Simulation summary

trigonal Nb2C in P-3m1, #164 by mBEEF => calculated band gap 0.0 eV; vs experiment: NbC0.5 (alloy, orthorhombic): band gap 0 eV (a metal, no gap)
tetragonal Rb2CrF4 in I4/mmm, #139 by PBEsol => elastic constant C13 27.69 GPa, elastic constant C33 75.10 GPa, elastic constant C44 12.79 GPa, Poisson's ratio (Hill average) 0.327, longitudinal speed of sound in a polycrystal 3.929 km/s, transverse speed of sound in a polycrystal 1.990 km/s
cubic SrAg4In in F-43m, #216, in the SrPt4In lattice by HSE06 => density of states within about 0.2 eV of the Fermi level 0.387 states/eV per atom
orthorhombic TiNiAl4 in Amm2, #38 by LDA => volume 14 Å³/atom
orthorhombic AgIn in Amm2, #38 by LDA (remark: doubtful) => density of states within about 0.2 eV of the Fermi level 0.378 states/eV per atom
LaFe2SiP in I4mm by PBEsol (remark: without LO-TO splitting) => top optical phonon 425 cm-1
monoclinic Mo2InGaO6 in Pm, #6 by BEEF-vdW => energy of formation -1.5 eV/atom
Ir6Zn3AlGa2 in Immm by SevenNet-l3i5 (machine-learned potential) => energy of formation -0.4 eV/atom
tetragonal ordered Cd0.25Zn0.75Se in P-4m2, #115, +1.5% (110) biaxial strain by HSE06 => calculated smallest direct gap 1.888 eV, energy relative to the unstrained cell 2.343 meV/atom, mean in-plane stress, positive in tension 1.008 GPa; vs experiment: Cd0.25Zn0.75Se (alloy, F-43m): band gap 2.46 eV (film, 15 K, photoluminescence)
tetragonal AlB2P2As in I-4m2, #119, -1.5% (100) biaxial strain by PBEsol => energy relative to the unstrained cell 6.569 meV/atom, mean in-plane stress, positive in tension -4.719 GPa
tetragonal SnC in P4_2/mnm, #136 by PET-OMAD-S (machine-learned potential) => volume 17 Å³/atom
L21 TaCo2Ga, -1.2% (001) biaxial strain by r²SCAN (remark: without LO-TO splitting) => top optical phonon 242 cm-1
In6AlAs7 in R3m by PET-OMat-S (machine-learned potential) => elastic constant C44 23.63 GPa, Poisson's ratio (Hill average) 0.271, Vickers hardness (empirical estimate) 4.069 GPa, longitudinal speed of sound in a polycrystal 4.094 km/s, transverse speed of sound in a polycrystal 2.294 km/s, elastic Debye temperature 248.2 K
Ag2ZnSnTe4 in I-42m by PET-OMat-S (machine-learned potential) => volume 33 Å³/atom
tetragonal CO2 in P4_2/mnm, #136, pressure: 4 GPa by HSE06+D3 => calculated band gap 8.5 eV
tetragonal Hf2WAg in P4/mmm, #123 by r²SCAN => resistivity from phonons at 300 K (in the basal plane) 22.87 μΩ cm, resistivity from phonons at 300 K (along c) 19.33 μΩ cm, electron-phonon coupling constant λ 0.402, electrons' mean free path at 300 K 5.677 nm